Calculations on Mg<sub>3</sub>Cu<sub>2</sub>In in P4/mmm (-1.5% isotropic strain within the (001) plane) with HSE06 yield an average volume per atom of 17.9 Å3/atom.
Calculations on WC-type zirconium monosulfide (+1% isotropic strain within the (10-10) plane) with GFN1-xTB (tight binding) yield an average volume per atom of 20.1 Å3/atom. Measurements on unstrained ZrS (P4/nmm) find a volume of 19.88 Å³/atom (diffraction).